DFT results

DFT-PBE gives Al4As3P (P-43m) a directionally averaged hole effective mass (harmonic mean) of 0.264 m_e.
DFT (r2SCAN) gives the (010) surface of TiTaAl4 (Amm2) (5.8 Å film) an E_vac − E_F of 4.35 eV.
DFT-PBEsol gives neutral interstitial Si (Siᵢ) in triclinic Al₈C₃Si₃ (P1, No. 1) (28-atom supercell, referenced to the pure elements) a ΔE_f of 0.57 eV.
DFT (r2SCAN) predicts that B substituting for C (site 2 of 5) in Hf2NbTi2C5 (R3m) (20% B) (remark: doubtful) has a DOS within ~0.4 eV of E_F of 0.258 states/eV per atom.
DFT (r2SCAN) predicts that a neutral O vacancy (next to 3 Sn) in Mg2Sn3O8 (P63mc) (26-atom cell) has an average nearest-neighbor outward relaxation at the defect site of -0.052 Å and a largest displacement magnitude among host-lattice atoms of 0.085 Å.
DFT-PBEsol predicts that a Mn substitutional on Ti (Mn_Ti) in α2-Ti₃Al (substitution level 1/18) (remark: doubtful: the moment doesn't fit the electron count, so bands are partly filled on this k-mesh) has a net spin magnetic moment per cell of 1.973 μB and a maximum local spin moment of 2.138 μB.
DFT (LDA) predicts that the (001) surface of rock-salt MgS (10.4-Å-thick slab) has a VBM depth below vacuum of 5.94 eV.
PBE+D4 gives In3GaSe4 (Cm) a directionally averaged hole effective mass (harmonic mean) of 0.117 m_e.
DFT-PBEsol predicts that the (110) surface of zinc-blende ZnS (F-43m) (5.7 Å film) has a surface energy σ of 0.57 J/m2.
DFT-PBEsol gives the (100) surface of orthorhombic RuNiSi₂ (Pmn2₁, No. 31) (9.0-Å-thick slab) an E_vac − E_F of 4.75 eV.
DFT-PBEsol gives BaSrCl4 (P4/mmm) an average ε_∞ of 3.037, an orientationally averaged refractive index in the long-wavelength limit of 1.743 and a n_e − n_o of 0.005.
DFT (r2SCAN) predicts that trigonal GaAl₅N₃As₃ (P3m1, No. 156) has a lattice parameter along the a axis of 3.556 Å and a c-axis length of 17.46 Å.
PBE+D3(BJ) predicts that W3MoS4Se4 (P1) has a lattice parameter along the a axis of 3.217 Å, a b-axis length of 5.567 Å and a c-axis length of 12.88 Å.
DFT (r2SCAN) predicts that neutral interstitial In (Inᵢ) in Nb₂InC MAX phase (32-atom supercell, referenced to the pure elements) (remark: doubtful: it includes the strain energy of another functional's geometry) has a ΔE_f of 6.10 eV.
DFT-PBE gives the (001) surface of Ni2CuSn (Cmcm) (8.6 Å film) a surface energy σ of 1.13 J/m2.
PET-OMat-S (machine-learned potential) gives ScNbSi4 (F222) (remark: without LO-TO splitting) a maximum zone-center phonon frequency (no LO-TO splitting) of 402 cm^-1.
DFT-PBE predicts that orthorhombic KTaO₃ (Amm2, No. 38) has a computed band gap E_g of 2.27 eV. In the lab, KTaO3 (Pm-3m) shows a band gap of 3.6 eV (powder, diffuse reflectance absorption spectroscopy).
DFT-PBE gives zinc-blende GaP (F-43m) a volume per atom of 20.8 Å3/atom. As measured, GaP (F-43m) has a volume of 20.24 Å³/atom (diffraction).
PBEsol+D3(BJ) predicts that the (0001) surface of corundum-type In₂O₃ (7.3-Å-thick slab) has a VBM depth below vacuum of 6.76 eV. As measured, In2O3 (Ia-3) has an ionisation energy of 8.15 eV.
HSE06@PBE predicts that the (11-20) surface of rhombohedral InAlCTe (R3m, No. 160) (3.9-Å-thick slab) has a computed E_g^dir of 2.299 eV.
HSE06@PBE predicts that the (10-10) surface of rhombohedral GaF₃ (7.2-Å-thick slab) has a VBM depth below vacuum of 11.45 eV.
HSEsol predicts that the (100) surface of orthorhombic InGa₂As₃ (Imm2, No. 44) (8.2-Å-thick slab) has a computed E_g^dir of 1.744 eV.
DFT-PBEsol predicts that HP3-SiS₂ has a computed band gap E_g of 2.65 eV.
DFT-PBEsol predicts that rhombohedral ordered Cd₀.₂Zn₀.₈Te (R3m, No. 160) has a lattice parameter along the a axis of 4.345 Å, a c-axis length of 53.49 Å, a density ρ of 5.764 g/cm^3, an average nearest-neighbour interatomic distance of 2.643 Å and a shortest interatomic distance of 2.623 Å.